Task: estimate the hybrid DFT (HSE06) result for calcite-type scandium orthoborate (temperature: 300, grain: 20).
Answer: c-axis lattice thermal conductivity at room temperature from the Boltzmann transport equation with HSE06 17.70 W/m-K
When it is measured, the thermal conductivity is 23 W/(m K) (along c, 300 K, absolute steady-state longitudinal heat flow).

Q: What does r2SCAN+rVV10 give for BeLiP (P63mc, #186)?
A: The ρ is 2.17 g/cm3, the formation energy with respect to competing phases is 39 meV per atom and the cohesive energy of the solid is 3.64 eV/atom.
Experiment gives BeLiP (anti-PbFCl type, P4/nmm) a density of 1.98 g/cm³.

Q: What does DFT (r2SCAN) give for silver indium disulfide (R3m, #160)?
A: The ρ is 5.43 g/cm3, the formation energy with respect to competing phases is 59 meV per atom and the cohesive energy of the solid is 3.31 eV/atom.
Measurements on AgInS2 (chalcopyrite, I-42d) find a density of 5 g/cm³ (X-ray).

Q: What does rev-vdW-DF2 give for TlBa2BiAsF5 (P3m1)?
A: The ρ is 5.96 g/cm3 and the formation energy with respect to competing phases is 81 meV per atom.